Crystal	Symmetry	Case	Theory	Calculated VBM–CBM gap [eV]	measured
metacinnabar (HgS)	-	ε = +3.6% along [110], all other strain components zero	PBEsol	0.0	HgS (F-43m): optical gap 0.54 eV (film, absorption edge from transmission and reflection)
GaAl4BP6	Cm	+3% uniaxial strain along [010], other dimensions held	GW (G₀W₀@PBEsol)	1.8	-
trigonal TiZrTaSe6	P3m1, no. 156	under biaxial strain of +3% in the (0001) plane, other dimensions fixed	HSE06	0.0	-
La2Zr2S7	Fd-3m	-	vdW-DF2	1.5	-
monoclinic AsS	C2/c, no. 15	under 1.5 GPa pressure	HSE06+D3(BJ)	1.8	AsS (realgar, P21/c) at ambient pressure: band gap 2.5 eV
trigonal PdAuAgSn2	P3m1, no. 156	-	r²SCAN	0.0	-
hexagonal YRu3AlSn	P-6m2, no. 187	-	LDA	0.0	-
trigonal W2MoTiTe8	P3m1, no. 156	-	r2SCAN+rVV10	0.0	-
orthorhombic Pb3O4	Pbam, no. 55	ε = +1% along [100], all other strain components zero	HSE06	2.1	unstrained Pb3O4 (P42/mbc): band gap 2.1 eV (diffuse reflectance spectroscopy)
rhombohedral Ta5C3P2	R-3m, no. 166	uniaxial [0001] strain of +3%	r2SCAN+SOC	0.0	-
monoclinic ZnAsP	C2, no. 5	-	HSE06	0.0	-
orthorhombic Zr4CN	Cmmm, no. 65	-	optB88-vdW	0.0	-
tetragonal Zr2PtNi3In2	P-4m2, no. 115	-	HSE06	0.0	-
orthorhombic TiNb5NiPt	Pmm2, no. 25	(100)-plane biaxial strain: +1.5%	MS-PBEl	0.0	-
tetragonal CoRh4	I4/m, no. 87	-	PBEsol+DMFT	0.0	-
hexagonal InGaO3	P6_1, no. 169	-	HSEsol	3.5	InGaO3 (β-Ga2O3 type, C2/m): band gap 3.3 eV (approximate)